Computed values

Calculations on Ge<sub>2</sub>N<sub>2</sub>O in Cmc2<sub>1</sub> (+1.5% uniaxial strain along [100]) with HSE06 yield a computed VBM–CBM gap of 4.41 eV.
With HSEsol, we obtain for CdPbSTe in R3m (+3% biaxial strain in the (0001) plane) a computed VBM–CBM gap of 0.64 eV.
With WC, we obtain for Cu<sub>3</sub>Ag in C2/m a computed VBM–CBM gap of 0.00 eV.
With TASK, we obtain for Mg5Hg2Se7 in R3m a computed VBM–CBM gap of 1.55 eV.
With HSE06, we obtain for ordered TiIn<sub>0.8</sub>Ga<sub>0.2</sub> in P4/mmm (+3% uniaxial strain along [110]) a computed VBM–CBM gap of 0.00 eV.
Calculations on TlKCl<sub>4</sub> in I4<sub>1</sub>/a (+3% biaxial strain in the (100) plane) with LDA yield a computed VBM–CBM gap of 2.21 eV.
With HSE06, we obtain for Ni<sub>2</sub>Ti<sub>2</sub>SiGe in P2<sub>1</sub>/m a computed VBM–CBM gap of 0.00 eV.
Calculations on VNbCaO<sub>6</sub> in Cm (+1.5% shear strain between [010] and [100]) with HSE06 yield a computed VBM–CBM gap of 4.05 eV.
With optB88-vdW, we obtain for TiRu2Si in Fm-3m (-0.5% uniaxial strain along [110]) a computed VBM–CBM gap of 0.00 eV. Measurements on unstrained TiRu2Si (Fm-3m) find a band gap of 0.24 eV (polycrystal).
With B3PW91, we obtain for In<sub>2</sub>O<sub>3</sub> in C2/m (at 15 GPa) a computed VBM–CBM gap of 2.82 eV. As measured, In2O3 (cubic, Ia-3) at ambient pressure has a band gap of 2.8 eV.
With GW (G₀W₀@r²SCAN), we obtain for Cu4ZrSnS6 in Cm a computed VBM–CBM gap of 0.48 eV.
With HSE06@PBE, we obtain for CsPbCO<sub>3</sub>H in P-6m2 (at 1.5 GPa) a computed VBM–CBM gap of 1.72 eV.